DFT results

* RbYO2 (space group R-3m, rhombohedral): HSE06 hybrid DFT theoretical band gap 2.13 eV
* CaF2 (space group Fm-3m), +3.38% shear strain between [110] and [001]: HSE06 hybrid DFT theoretical band gap 9.32 eV [experiment: unstrained CaF2 (fluorite, Fm-3m): band gap 12.0 eV]
* Ta2SrBaN2O4 (space group I4mm, tetragonal): AM05 theoretical band gap 1.21 eV [experiment: Ta2SrBaN2O4 (alloy, Pm-3m): band gap 1.95 eV (diffuse reflectance)]
* AlB2N3 (space group P3m1, trigonal): DFT (PBEsol) theoretical band gap 2.86 eV
* monoclinic Ga2S3 (space group Cc), -1.2% biaxial strain in the (001) plane: DD-RSH-CAM theoretical band gap 3.53 eV [experiment: unstrained Ga2S3 (α, monoclinic, Cc): optical gap 3.44 eV]
* SnPbZnMgS4 (space group P2/m, monoclinic), -1.2% strain applied along the [010] axis: DFT (PBEsol) theoretical band gap 0.00 eV
* WHgN2 (space group P63/mmc, hexagonal): r2SCAN meta-GGA theoretical band gap 0.00 eV
* Bi2CuSr2Li (space group P-6m2, hexagonal): TPSSh theoretical band gap 0.28 eV
* Al2AsPSe6Te2 (space group P1, triclinic), constrained to the Ga2AsPSe6Te2 lattice: HSE06 hybrid DFT theoretical band gap 1.14 eV
* A-gadolinium(III) oxide, ε_biax = -1.2% in the (10-10) plane: r2SCAN meta-GGA theoretical band gap 4.10 eV [experiment: unstrained Gd2O3 (cubic, Ia-3): band gap 5.4 eV]
* Al2CS (space group P-4m2, tetragonal): HSE06 hybrid DFT theoretical band gap 1.19 eV
* IrRbS2 (space group P-3m1, trigonal): DFT-LDA theoretical band gap 1.17 eV
* KGeAs (space group P3m1, trigonal): r²SCAN+D3(BJ) theoretical band gap 0.58 eV
* PbGe3 (space group P-4m2, tetragonal), constrained to the SnGe3 lattice: HSE06 hybrid DFT theoretical band gap 0.00 eV
* Os3As2 (space group P-3m1), +4.5% shear strain between [0001] and [11-20]: r2SCAN meta-GGA theoretical band gap 0.00 eV
* AlIn5As2Sb4 (space group P3m1, trigonal), ε_biax = +1% in the (0001) plane: B3PW91 theoretical band gap 0.43 eV
* LaMg4Ba (space group F-43m, cubic): HSE06 hybrid DFT theoretical band gap 0.00 eV
* B2NP (space group P-4m2), at 4 GPa: r2SCAN meta-GGA theoretical band gap 0.67 eV
* SnWS2Se2 (space group P-3m1, trigonal), constrained to the VSnS2Se2 lattice: DFT-LDA theoretical band gap 0.00 eV
* Rh7Ir (space group Fm-3m, cubic): optB86b-vdW theoretical band gap 0.00 eV
* Al4P3Sb (space group Amm2, orthorhombic), -3.6% strain applied along the [100] axis: B3PW91 theoretical band gap 0.94 eV
* Au9CdIn2 (space group P-3m1): HSE06 hybrid DFT theoretical band gap 0.00 eV
* kesterite-type copper zinc tin selenide, at 3 GPa: HISS+SOC theoretical band gap 1.19 eV [experiment: Cu2ZnSnSe4 (I-4) at ambient pressure: band gap 1.04 eV]
* NaFeO6Cl (space group P312): r2SCAN meta-GGA theoretical band gap 0.69 eV